First-principles data

At the PBEsol+DMFT level, tetragonal TaNbW₆ (No. 123) ((001) in-plane biaxial strain of +2%) shows a maximum dynamically screened moment of a d shell in the paramagnetic state of 0.077 μB, a largest instantaneous d-electron local moment of 1.695 μB and a QP mass enhancement of 1.008. According to PBEsol+D3(BJ), C6H4S4 (P-1) (at 0.5 GPa) (remark: doubtful) has a conduction-band effective mass of 2.91 m_e. According to AM05, HfFeNi6 (P4/mmm) (-1% uniaxial strain along [001]) has a density of states N(E) averaged over approximately E_F ± 0.2 eV of 0.541 states/eV per atom, a near-E_F spin polarization of -31.13 % and a largest local spin magnetic moment μ_spin of 2.969 μB. At the r2SCAN meta-GGA level, triclinic Ba₈Cu₃Au₃Zn₂ (No. 1) shows a density of states N(E) averaged over approximately E_F ± 0.4 eV of 0.751 states/eV per atom. At the rSCAN level, tetragonal CaMgGa₂Al (No. 119) (remark: doubtful: it includes the strain energy of another functional's geometry) shows a formation energy from the elements of -0.41 eV atom⁻¹. According to r2SCAN meta-GGA, Pt2NiRu3 (R3m) (on the lattice of Pt2NiAl3) has an average nearest-neighbor distance of 2.448 Å and a mean first-shell distance at the Ru site of 2.739 Å. According to r2SCAN meta-GGA, tetragonal FePt₂Ni (No. 123) ((001) in-plane biaxial strain of +1.5%) has a computed band-gap energy of 0.00 eV. According to r2SCAN meta-GGA, trigonal CdMg₇S₆Se₂ (No. 156) has a conduction-band effective mass of 0.33 m_e. At the r2SCAN+D3(BJ) level, monoclinic C₆H₈As₂ (No. 14) (external pressure of 8 GPa) shows a unit-cell parameter a of 5.118 Å, a unit-cell edge length b of 4.613 Å, a length of lattice vector c of 11.83 Å, a ρ_calc of 2.953 g/cm³, an average nearest-neighbor distance of 1.218 Å and a shortest center-to-vertex distance in the H coordination polyhedron of 1.083 Å. At the r2SCAN meta-GGA level, tetragonal NaLaSn₂O₆ (No. 123) (remark: doubtful) shows a hole effective mass (harmonic mean over directions) of 1.944 m_e. At the GGA-PBEsol level, orthorhombic W₂Ru₅Al (No. 38) (remark: without LO-TO splitting) shows an ω_max(Γ) of 353 1/cm. At the PBEsol+SOC level, tetragonal Fe₂NiAl₃ (No. 123) shows a computed band-gap energy of 0.00 eV. According to PET-MAD-S 1.6 (machine-learned potential), wurtz-kesterite Ag₂ZnSiS₄ has a mean atomic volume of 20.9 A^3/atom. According to GGA-PBEsol, orthorhombic FePtNi₃ (No. 63) has a ρ_calc of 12.23 g/cm³, an average nearest-neighbor distance of 2.485 Å, a unit-cell parameter a of 3.587 Å, a unit-cell edge length b of 17.89 Å, a length of lattice vector c of 3.614 Å and an average of the 12 shortest interatomic distances from the Pt site of 2.588 Å. At the MACE-MPA-0 (machine-learned potential) level, tetragonal Ba₅Sb₂OSe (No. 123) shows a frequency of the lowest Γ-point optical mode (negative values denote imaginary frequencies) of -37.97 1/cm. According to r2SCAN meta-GGA, Pd4CdAg2 (Immm) has a mean atomic volume of 16.1 A^3/atom. In experiments on unstrained TlCl (Pm-3m), the band gap is 3.2 eV (single crystal, luminescence excitation spectra). At the GW (G0W0@r2SCAN) level, rock-salt TlCl (Fm-3m) (-2% biaxial strain in the (110) plane) shows a computed band-gap energy of 3.53 eV. According to SevenNet-l3i5 (machine-learned potential), Lu4Pd5In (P4/mmm) has an elastic stiffness c44 of 19.31 GPa, a Hill-averaged Poisson ratio of 0.406, a polycrystalline longitudinal sound velocity of 3.400 km s⁻¹, a polycrystalline shear wave velocity of 1.352 km s⁻¹ and a θ_D from the mean sound velocity of 168.1 K. At the MACE-MPA-0 (machine-learned potential) level, tetragonal Co₂PdSi₂ (No. 127) shows a bulk modulus K of 197 GPa. At the PBEsol+SOC level, hexagonal MoReTe₄ (No. 187) shows a largest local spin magnetic moment μ_spin of 0.011 μB. At the r2SCAN meta-GGA level, cubic Pd₃Al (No. 221) shows a mean atomic volume of 14.5 A^3/atom. At the r2SCAN meta-GGA level, tetragonal Nb₄N₅ (No. 87) shows a formation energy from the elements of -1.29 eV atom⁻¹. According to MACE-MPA-0+D3(BJ) (machine-learned potential), rhombohedral Ba₂LaBiO₆ (No. 148) has a frequency of the lowest Γ-point optical mode (negative values denote imaginary frequencies) of 35.73 1/cm. Experimentally, CaLu2O4 (Pnma) has a volume of 13.29 Å³/atom (diffraction). At the GGA-PBEsol level, cubic CaLu₂O₄ (No. 227) shows a mean atomic volume of 14.7 A^3/atom. At the GGA-PBEsol level, monoclinic PbBi₂O₄ (No. 12) (remark: without LO-TO splitting) shows an ω_max(Γ) of 472 1/cm. According to r2SCAN meta-GGA, FeGe2 (I4/mcm) (+3% uniaxial strain along [100]) (remark: doubtful: the average over energy may be far from the value at the Fermi level itself, and can even change the other way) has a density of states N(E) averaged over approximately E_F ± 0.2 eV of 0.381 states/eV per atom. At the r2SCAN meta-GGA level, orthorhombic Co₂PtNi₂Al₃ (No. 25) shows a density of states N(E) averaged over approximately E_F ± 0.2 eV of 0.550 states/eV per atom. At the LAK level, TaNbAl6 (Cmmm) (remark: doubtful: it includes the strain energy of another functional's geometry) shows a formation energy from the elements of -0.44 eV atom⁻¹. At the r2SCAN meta-GGA level, monoclinic Cr₂TiNbN₄ (No. 10) (moments aligned in the same direction) shows a net magnetization of 0.45 μB/atom. At the r2SCAN meta-GGA level, tetragonal TaV₅Rh₂ (No. 115) ((001) in-plane biaxial strain of +1%) shows a total energy per atom referenced to zero strain of 4.032 meV atom⁻¹ and a ⟨σ_∥⟩ (tension positive) of 4.753 GPa. According to GGA-PBEsol, trigonal AgCo₄Ni₃ (No. 156) has a net magnetization of 1.03 μB/atom. According to AM05, monoclinic YAgSSe (No. 4) has a formation energy from the elements of -1.25 eV atom⁻¹.